TPSS gives a S_Br center in rhombohedral potassium bromide (KBr) (#166) (-2.4% (111) epitaxial strain, dopant fraction 1/16) (remark: doubtful: the cell isn't fully relaxed) a total spin magnetic moment of the cell of 0.999 μB and a maximum atom-resolved spin moment of 0.500 μB.

PET-MAD-S 1.6 (machine-learned potential) predicts that an Al_i^{0} center in orthorhombic GaAlPN (#25) (32-atom supercell, referenced to the pure elements) has a formation energy of 2.45 eV.

PBEsol predicts that a (001)-oriented surface of monoclinic VPtNi (#15) (film 10.7 angstroms in thickness) has a work function of 5.10 eV.

PBEsol gives hexagonal TaCrN2 (#174) an enthalpy of formation of -0.86 eV/atom.

rev-vdW-DF2 predicts that monoclinic MoReS4 (#9) has a volume per atom of 17.7 Å³ per atom.

r2SCAN gives an I_Se center in rhombohedral thallium arsenic selenide (Tl3AsSe3) (#160) (1 out of 12) an a of 10.25 Å, a lattice parameter c of 6.995 Å, an avg. dopant–NN distance of 3.402 Å and a change in average atomic volume of 1.905 %.

PBEsol gives a (101)-oriented surface of tetragonal Na4SSe (#123) (film 15.3 angstroms in thickness) a surface energy σ of 0.25 J/m^2.

WC predicts that a slab model of the (111) surface of iron (Fe) (~8 Å thick, outermost Fe replaced by Ru) has a magnetic moment of 0.03 μB/atom.

PBE gives a (11-20)-oriented surface of rhombohedral Ga5PAs4 (#160) (film 8.1 angstroms in thickness) an electron affinity of 3.92 eV.

LDA predicts that a (11-20)-oriented surface of trigonal In2AlPSb2 (#156) (film 6.5 angstroms in thickness) has a computed band gap of 0.38 eV.

PBEsol predicts that a (100) film of Pt2NiTe3 (about 8 Å thick (on the ordered crystal's own axes)) has a work function of 4.79 eV.

PBE+D3(BJ) gives W2MoS3Se3 (Cm) an a of 15.57 Å, a unit-cell parameter b of 3.218 Å, a lattice parameter c of 7.288 Å, a volumetric mass density of 7.865 g cm⁻³, an average nearest-neighbor distance of 2.444 Å and a conventional unit-cell parameter β of 112.9 degrees.

PBE gives the (11-20) surface of GaAlSb2 (R3m) (8.8 Å film) a computed band gap of 0.73 eV.

PET-MAD-S 1.6 (machine-learned potential) predicts that a V_Ge^{0} center (next to 2 Ge and 2 Si) in monoclinic Ge5Si (#8) (30-atom supercell, Si-rich conditions) has a formation energy of 3.14 eV.

rSCAN gives orthorhombic Cr5NbC6 (#47) an average DOS within approximately ±0.4 eV of the Fermi level of 0.410 states/eV per atom, a spin polarization near the Fermi level of 65.23 % and a maximum atom-resolved spin moment of 2.034 μB.

PBEsol predicts that a V_La^{0} center in rock salt lanthanum arsenide (simulation box of 54 atoms) (remark: doubtful) has an average DOS within approximately ±0.4 eV of the Fermi level of 0.317 states/eV per atom.

PBEsol gives N substituting for O (site 4 of 4) in Pt2PbO4 (P-1) (6.25% N) an average DOS within approximately ±0.4 eV of the Fermi level of 0.333 states/eV per atom.

r2SCAN predicts that MnTe (P-3m1) has an average DOS within approximately ±0.4 eV of the Fermi level of 0.084 states/eV per atom and a maximum atom-resolved spin moment of 4.168 μB. Experiment gives MnTe (NiAs type, P63/mmc) an ordered moment of 5 μB (for Mn).

r2SCAN gives a (110)-oriented surface of tetragonal RuCoAl2 (#123) (film 4.1 angstroms in thickness) a work function of 4.69 eV.

PBEsol gives a neutral O interstitial in TaNbO3 (Cm) (30-atom cell) an average DOS within approximately ±0.4 eV of the Fermi level of 0.254 states/eV per atom.

r2SCAN gives triclinic Sn2S3Se (#1) a volume per atom of 29.9 Å³ per atom.

RPBE+D3 predicts that Ge substituting for In in Ga2InN3 (P3m1) (1 in 4) has a computed largest spacing between adjacent energy levels near the Fermi level of 0.909 eV and a computed electronic gap between occupied and empty levels of 0.000 eV.

MS2 gives a V_Se^{0} center in orthorhombic CuInSSe (#25) (32-atom supercell, referenced to the pure elements) (remark: doubtful: it includes the strain energy of another functional's geometry) a formation energy of 1.72 eV.

r2SCAN gives tetragonal Sn3PbSeS3 (#123) a bulk modulus K of 58 GPa.

PBE predicts that the (110) surface of B2 CoFe (Pm-3m) (4.0 Å film) has a work function of 4.69 eV.

MACE-MPA-0+D3(BJ) (machine-learned potential) gives chalcopyrite CuInS2 (I-42d) a volume per atom of 21.1 Å³ per atom. In the lab, it shows a volume of 21.22 Å³/atom (diffraction).

HSE06@PBE gives cubic Al3InN4 (#221) a computed largest spacing between adjacent energy levels near the Fermi level of 3.094 eV and a computed electronic gap between occupied and empty levels of 3.094 eV.

PBEsol gives monoclinic Mg2Cd6Se4Te3S (#8) a volume per atom of 29.3 Å³ per atom.

PBEsol predicts that Li substituting for Pd in ThPd2Si2 (I4/mmm) (1 in 10) has an average DOS within approximately ±0.4 eV of the Fermi level of 0.452 states/eV per atom.

PBEsol+U gives a (10-10)-oriented surface of trigonal rubidium iron molybdate (RbFeMo2O8) (#164) (film 14.6 angstroms in thickness) a magnetic moment of 0.42 μB/atom.

revTPSS gives the (010) surface of HfSiO4 (Cmmm) (13.0 Å film) an electron affinity of 5.65 eV.

PBEsol gives monoclinic Ge4Si3C (#8) an a of 13.82 Å, a unit-cell parameter b of 3.761 Å, a lattice parameter c of 6.455 Å, a volumetric mass density of 4.299 g cm⁻³, an average nearest-neighbor distance of 2.181 Å and a conventional unit-cell parameter β of 117.1 degrees.